Simulation summary

RbPtH in Cmcm by r²SCAN -> magnetic moment per atom 0.00 Bohr magnetons per atom
Pb2MnReO6 in I4mm by r²SCAN+U -> magnetic moment per atom 0.00 Bohr magnetons per atom
hydroxylborite (Mg₃(BO₃)(OH)₃) by r²SCAN+rVV10 -> magnetic moment per atom 0.00 Bohr magnetons per atom
Ba₅Zn₅Tl intermetallic in P6̄m2, No. 187 by r²SCAN -> magnetic moment per atom 0.00 Bohr magnetons per atom
Mo2OsB2 in P4/mbm by GGA-PBE -> magnetic moment per atom 0.00 Bohr magnetons per atom
sodium silver fluoride (Na₂AgF₆) in P2₁/c, No. 14 by r²SCAN+rVV10 (remark: the magnetic order is undecided) -> magnetic moment per atom 0.11 Bohr magnetons per atom
lithium barium strontium bromide (Li₂BaSrBr₆) in Pm, No. 6 by BEEF-vdW -> magnetic moment per atom 0.00 Bohr magnetons per atom
Na₃Fe(PO₄)₂ in C2/m, No. 12 by r²SCAN -> magnetic moment per atom 0.00 Bohr magnetons per atom [measured: Na3Fe(PO4)2 (C2/c): saturation moment per atom = 0.375 μB (powder, in a saturating field, 1.4 K, pulsed-field magnetisation to 50 T)]
Ba2GdBiO6 in R-3 by GGA-PBE -> magnetic moment per atom 0.00 Bohr magnetons per atom
U4CPS2 in R-3m by HSE -> magnetic moment per atom 0.12 Bohr magnetons per atom
nickel platinum chloride (NiPtCl₆) in R3̄, No. 148 by r²SCAN+U (remark: the magnetic order is undecided) -> magnetic moment per atom 0.25 Bohr magnetons per atom
rhodium vanadium antimonide (Rh₂VSb) in I4/mmm, No. 139 by GGA-PBE -> magnetic moment per atom 0.00 Bohr magnetons per atom